| Formula | Symmetry | System | measured | Theory | Remark | Result |
|---|---|---|---|---|---|---|
| YFeO3 | P63/mmc | +4.5% biaxial strain in the (0001) plane, other dimensions held | - | SCAN | not the ground state | net magnetization 1.0 μ_B/atom |
| Ge₂O₆Sn | No. 5 | biaxially strained by +2.4% in the (001) plane | - | TPSS | - | volume 16 Å³/atom |
| chromite (FeCr₂O₄) | - | -1% axial strain in the [110] direction | unstrained FeCr2O4 (Fd-3m): volume = 10.50 Å³/atom (diffraction) | PET-OMat-S (machine-learned potential) | - | volume 11 Å³/atom |
| Ga₄InN₄Sb | No. 160 | - | - | LDA | - | volume 15 Å³/atom |
| Ag2H2OSe | Pm | - | - | r²SCAN+D4 | doubtful: the gap is so narrow that the bands may be crossed or inverted | computed minimum vertical band gap 0.058 eV |
| K2NiF4-type strontium orthotitanate | - | - | volume = 13.58 Å³/atom (diffraction) | rigid-ion Morse (force field) | - | volume 14 Å³/atom |
| In2Hf2O7 | Fd-3m | at 6 GPa | - | GLLB-SC | - | computed minimum vertical band gap 2.374 eV |
| C15 ZrFe2 | Fd-3m | - | saturation moment per atom = 1.047 μB (4.2 K, saturation magnetization) | PBE | - | net magnetization 1.0 μ_B/atom |
| MgHg3SeTe3 | P4/mmm | - | - | PBE | doubtful | average DOS within approximately ±0.2 eV of the Fermi level 0.447 states/eV per atom |
| yttrium scandate | No. 221 | - | - | HSEsol | - | computed minimum vertical band gap 3.860 eV |
| Al₂GaInO₆ | No. 164 | - | - | MACE-MPA-0+D3(BJ) (machine-learned potential) | - | lowest zone-centre optic mode frequency (negative when imaginary) 96.11 cm-1 |
| Fe₅Mo₂P₆W₃ | No. 8 | - | - | PBE | - | volume 13 Å³/atom |